Computed values

revPBE predicts that Fe3CrO6 in R3, no. 146 has a maximum spin magnetic moment on a single atom of 3.500 μB.

PBE0 predicts that Ga5InN6 in P4/mmm has a calculated bandgap of 1.6 eV.

GGA-PBEsol gives Pt3NiGe2Si2 in Pm (+1.2% uniaxial strain along [001]) a maximum first-shell bond length around silicon of 2.831 Å and an average Poisson strain of -0.398 %.

GGA-PBEsol predicts that TiBaO3 in Amm2, no. 38 (under biaxial strain of +1.5% in the (010) plane, other dimensions fixed) has a lowest zone-centre optic mode frequency (negative when imaginary) of -166.9 cm⁻¹, a ⟨ε∞⟩ of 5.937 and an orientationally averaged refractive index in the long-wavelength limit of 2.437. In experiments on unstrained TiBaO3 (P4mm), the electronic permittivity is 5.76 (square of refractive index). In experiments on unstrained TiBaO3 (orthorhombic, Amm2), the refractive index is 2.395 (at 589 nm, least principal value).

PBE+U gives Eu2Ru2Al in Cmce a heat of formation of -0.1 eV/atom.

DFT-LDA gives NiPt5Ge2Si2 in Cm, no. 8 a calculated bandgap of 0.0 eV.

PBE+D3(BJ) predicts that beta-NaFeO2-type ZnGeN2 has a cell volume per atom of 12 A^3/atom. In the lab, it shows a volume of 11.40 Å³/atom (diffraction).

PBE+D3(BJ) predicts that Al3B5N8 in Imm2, no. 44 (at 1.5 GPa) has a calculated bandgap of 1.7 eV.

DFT-LDA gives Cd2AsCl in P3m1 (-2.4% biaxial strain in the (0001) plane) a calculated bandgap of 0.0 eV.

GGA-PBEsol predicts that double perovskite MoFeBa2O6 in Fm-3m, no. 225 (at 6 GPa) has a total magnetic moment per atom of 0.4 μB per atom. In the lab, MoFeBa2O6 (Fm-3m) at ambient pressure shows a saturation moment per atom of 0.36 μB (powder, SQUID magnetometry).

GGA-PBEsol gives GaLaO3 in Imma, no. 74 (biaxial ε∥ = -2.4%, (010) plane) a maximum first-shell bond length around gallium of 2.022 Å and an out-of-plane strain normal to (010) of 2.481 %.

DFT-LDA predicts that an atomically thin sheet of BiSb3S6 has a calculated bandgap of 0.6 eV.